Calculated properties

With DFT (r2SCAN), we obtain for Li2CdZnP2 [#160] a calculated band gap of 1.4 eV. With SevenNet-l3i5 (machine-learned potential), we obtain for Co2PBr [#160] a volume of 16 Å³/atom. With HSE06@PBE, we obtain for SnSiO4 [#65] (biaxially strained by +1% in the (001) plane) a calculated smallest direct gap of 3.868 eV. With GW (G0W0@LDA), we obtain for KLiTe [#129] (biaxially strained by +2% in the (001) plane) a calculated smallest direct gap of 3.623 eV. With GW (G0W0@LDA), we obtain for rock salt TlBr [#225] (+2.4% strain applied along the [001] axis) a calculated band gap of 3.2 eV. Experiment gives unstrained TlBr (cubic, Pm-3m) a band gap of 2.68 eV (298 K). With PBE+D3, we obtain for K4PbCS [#160] (remark: doubtful) a hole mass (harmonic mean over directions) of 2.883 m_e. Calculations on WMo3N2 [#44] (biaxially strained by +0.8% in the (100) plane) with PET-OMat-S (machine-learned potential) yield an energy relative to the unstrained cell of 3.206 meV/atom and a mean in-plane stress, positive in tension of 5.061 GPa. With DFT (r2SCAN), we obtain for Cs2MnS2 [Ibam] a largest spin moment on one atom of 4.356 μB. With MACE-MPA-0 (machine-learned potential), we obtain for CdSnCuO3 [#25] a volume of 18 Å³/atom. Calculations on Sr2ZrTiO6 [Fm-3m] with hybrid DFT (HSE06) yield a calculated band gap of 3.9 eV. With DFT (PBEsol), we obtain for NiTi2 [#225] a density of states within about 0.2 eV of the Fermi level of 1.793 states/eV per atom. Calculations on cubic K2OsBr6 (+2% strain applied along the [001] axis) with PET-OMat-S (machine-learned potential) yield a volume of 33 Å³/atom. Experimentally, unstrained K2OsBr6 (Fm-3m) has a volume of 30.35 Å³/atom (diffraction). With SCAN, we obtain for TiNbO4 [I-4m2] (+1.12% shear strain between [100] and [001]) a magnetic moment of 0.1 μB/atom. With rSCAN, we obtain for pyrochlore-type Sc2Si2O7 (at 6 GPa) an electron effective mass of 1.77 m_e. With DFT (LDA), we obtain for TaNiAl2 [I4/mmm] (at 1.5 GPa) a calculated band gap of 0.0 eV. With DFT (PBE), we obtain for In4PAs2Sb [#38] (-1.6% strain applied along the [010] axis) a lattice constant a of 4.415 Å, a lattice constant b of 8.713 Å, a lattice constant c of 12.58 Å, a density of 5.227 g/cm³, a mean distance to the nearest neighbour of 2.648 Å and a shortest distance from In to its first shell of neighbours of 2.607 Å. With DFT (PBE), we obtain for PbSnSTe [#12] a shortest distance from Sn to its first shell of neighbours of 2.905 Å and a longest distance from Sn to its first shell of neighbours of 3.223 Å. Calculations on HgCdS2 [#156] with SevenNet-l3i5+D3(BJ) (machine-learned potential) yield a volume of 26 Å³/atom. With DFT (r2SCAN), we obtain for AlBNP [Cm] (+0.5% uniaxial strain along [001]) a volume of 12 Å³/atom. With DFT (PBE), we obtain for 4H-ZnS [P63mc] (remark: without LO-TO splitting) a highest zone-center phonon of 324 cm-1. As measured, ZnS (F-43m) has a highest zone-centre phonon of 278 cm⁻¹ (at 16 K, by Raman scattering). With revTPSS, we obtain for Hf2CN [#123] (biaxially strained by -2.4% in the (001) plane) a density of states within about 0.2 eV of the Fermi level of 0.212 states/eV per atom, a mean Fermi velocity of 9.222 10⁵ m/s, an energy relative to the unstrained cell of 31.09 meV/atom and a mean in-plane stress, positive in tension of -18.40 GPa. Calculations on Li2VCoS4 [#12] with SevenNet-0 (machine-learned potential) yield a shear modulus (Hill average) of 22.51 GPa and a Young's modulus (Hill average) of 59.34 GPa. Calculations on NbVW2 [#8] with WC (remark: doubtful: it includes the strain energy of another functional's geometry) yield an energy relative to the P2/m order with 50% unlike pairs of -1.016 meV/atom. With DFT (PBEsol), we obtain for Mn2Cu2GeSb [#25] ((100) biaxial strain, ε∥ = +2%, ε⊥ = 0) a density of states within about 0.2 eV of the Fermi level of 0.618 states/eV per atom, a spin polarisation near the Fermi level of -3.52 %, a largest spin moment on one atom of 3.181 μB, an energy relative to the unstrained cell of 8.060 meV/atom and a mean in-plane stress, positive in tension of 4.333 GPa. Calculations on SrBaTi2O6 [P4/mmm] (+2% biaxial strain in the (001) plane, other dimensions held) with RPBE yield a calculated band gap of 1.7 eV. In the lab, Ba0.5Sr0.5TiO3 (alloy, Pm-3m) shows an optical gap of 3.96 eV (film). Calculations on HfMo3N4 [#123] with DFT (PBE) yield a volume of 11 Å³/atom. With DFT (PBEsol), we obtain for TlVCSn [#156] (remark: doubtful: it includes the strain energy of another functional's geometry) a formation energy of 1.0 eV/atom. Calculations on Al2AsSb [#156] with PET-OMat-S+D3(BJ) (machine-learned potential) yield a shear modulus (Hill average) of 31.34 GPa, a Young's modulus (Hill average) of 80.37 GPa, an elastic constant C11 of 105.9 GPa, an elastic constant C12 of 43.26 GPa, an elastic constant C13 of 32.23 GPa and an elastic constant C33 of 127.3 GPa. Calculations on γ-MoC [#187] (+1% strain applied along the [0001] axis) with MACE-MPA-0 (machine-learned potential) yield a lowest optical phonon at the zone centre (negative if imaginary) of 439.3 cm⁻¹. With DFT (PBEsol), we obtain for GeSi4C5 [#119] (+2.4% strain applied along the [110] axis) (remark: doubtful) an electron effective mass of 0.30 m_e. Calculations on Sr3GeSe [#156] with MACE-MPA-0 (machine-learned potential) yield a formation energy of -0.9 eV/atom. With EAM (force field), we obtain for FeCo2Ni [#123] an elastic constant C44 of 104.9 GPa, a Poisson's ratio (Hill average) of 0.342, a longitudinal speed of sound in a polycrystal of 5.250 km/s, a transverse speed of sound in a polycrystal of 2.576 km/s and an elastic Debye temperature of 384.9 K.